SevenNet-l3i5 (machine-learned potential) run on CuGeP2 [I-42d] (remark: without LO-TO splitting) finished: maximum zone-center phonon frequency (no LO-TO splitting) = 343 1/cm
DFT (r2SCAN) run on Hg6S2Se3Te [Pm] finished: volume per atom = 29.4 Å^3/atom
LMBJ run on ScAgHfS4 [Imma], -1% [010] uniaxial strain finished: calculated electronic band gap = 1.44 eV
SOGGA run on Zr4Mg [C2/m] finished: calculated electronic band gap = 0.00 eV
DFT (r2SCAN) run on Hf3SSeTe4 [P3m1], at 6 GPa finished: density of states within about 0.2 eV of the Fermi energy = 0.213 states/eV per atom
hybrid DFT (HSE06) run on CrTe3Se8 [P-3m1] finished: calculated electronic band gap = 0.00 eV
DFT (r2SCAN) run on Mg2Sn2SiO8 [C2/m] finished: formation enthalpy = -2.31 eV/atom
DFT (LDA) run on C6H9N3Se2 [P21] finished: harmonic mean of the directional hole effective masses = 1.893 m0
GFN1-xTB (tight binding) run on bcc palladium finished: volume per atom = 15.8 Å^3/atom; vs experiment: Pd (Fm-3m): volume = 14.75 Å³/atom (diffraction)
DFT (r2SCAN) run on HfZr2Pd4Ge2Si2 [Immm] finished: compression modulus = 169 GPa
PET-MAD-S 1.6+D3(BJ) (machine-learned potential) run on InAlSbAs [P3m1] finished: elastic stiffness c44 = 19.94 GPa, Poisson's ratio from the Hill-averaged bulk and shear moduli = 0.299, hardness (Vickers, empirical estimate) = 3.877 GPa, vL (polycrystal) = 4.257 km/s, S-wave velocity of the polycrystalline material = 2.281 km/s, θD from the mean sound velocity = 248.3 K
MACE-MPA-0 (machine-learned potential) run on LaMnAl6 [P4/mmm] finished: volume per atom = 19.4 Å^3/atom
DFT (r2SCAN) run on Ru3NiAl4 [Cmmm], +0.8% [001] uniaxial strain finished: first-shell Ni bond distance (max.) = 3.025 Å, mean transverse normal strain = -0.223 %
HSE06+D3(BJ) run on C10H7Sb3 [P-1] finished: calculated minimum direct band gap = 1.071 eV
HLE17 run on Na3ScCl6 [R3], fixed Na3LuCl6 cell finished: calculated minimum direct band gap = 4.118 eV
DFT (PBEsol) run on CaCrCl6 [R-3] (remark: without LO-TO splitting) finished: maximum zone-center phonon frequency (no LO-TO splitting) = 317 1/cm
DD-r²SCANH run on α-tetrathiafulvalene (C6H4S4), pressure: 2 GPa finished: calculated minimum direct band gap = 2.613 eV
MACE-MPA-0 (machine-learned potential) run on MoCo5 [Cmmm] finished: volume per atom = 11.4 Å^3/atom
HISS run on MnB [Cmcm], +1% biaxial strain in the (001) plane finished: calculated electronic band gap = 0.00 eV; vs experiment: unstrained MnB (Pnma): band gap = 0 eV (a metal, no gap)
DFT (r2SCAN) run on CaRhAs [P42/mmc] finished: calculated electronic band gap = 0.00 eV
DFT (r2SCAN) run on Sn4Zn2S3Se3 [C2/m] finished: a-axis length = 20.80 Å, b = 3.929 Å, unit cell dimension c = 7.293 Å, mass per unit volume = 5.523 g/cm^3, average nearest-neighbor distance = 2.716 Å, angle β between the conventional lattice vectors a and c = 108.7 deg
PBEsol+SOC run on TiVCr2N4 [Pmmm] (remark: doubtful) finished: density of states within about 0.2 eV of the Fermi energy = 0.493 states/eV per atom, largest local magnetic moment (spin contribution) = 2.390 Bohr magnetons, maximum absolute site-resolved orbital moment m_orb = 0.024 Bohr magnetons
revPBE0 run on C4H12Br4FeAs [F-43m] (remark: doubtful: the step to a band edge, which was taken from another method's bands, may not hold here) finished: calculated electronic band gap = 3.98 eV
DFT (PBEsol) run on TiFePb [P63/mmc] (remark: not the ground state) finished: volume per atom = 16.1 Å^3/atom
OFR2 run on TaTi3C2Si2 [Pmm2], at 6 GPa (remark: doubtful: the average over energy may be far from the value at the Fermi level itself, and can even change the other way) finished: density of states within about 0.2 eV of the Fermi energy = 0.511 states/eV per atom
hybrid DFT (HSE06) run on antifluorite K2O [Fm-3m] finished: Poisson's ratio from the Hill-averaged bulk and shear moduli = 0.302, vL (polycrystal) = 4.573 km/s, S-wave velocity of the polycrystalline material = 2.435 km/s, θD from the mean sound velocity = 289.9 K
DFT (PBEsol) run on Ag2MnSiS4 [I-42m], ↑↑↓ spin order finished: calculated electronic band gap = 0.93 eV
rMS-RPBEl run on PtNi2In [I-4m2] finished: volume per atom = 13.9 Å^3/atom
HSE06+D3(BJ) run on C10H10F6IN2P [C2/m], -1% biaxial strain in the (100) plane finished: calculated electronic band gap = 4.70 eV
SOGGA11 run on Hf2PdSi2 [C2/m] finished: density of states within about 0.2 eV of the Fermi energy = 0.413 states/eV per atom
TM run on Pd3Pt3Ge8 [P2/m], P2/m site ordering, fraction of unlike pairs = 100% (remark: doubtful: it includes the strain energy of another functional's geometry) finished: formation enthalpy = -0.33 eV/atom
DFT (LDA) run on Y2AuMg [Fm-3m], +2% biaxial strain parallel to (111) finished: density of states within about 0.2 eV of the Fermi energy = 0.891 states/eV per atom, average vF = 3.248 10⁵ m/s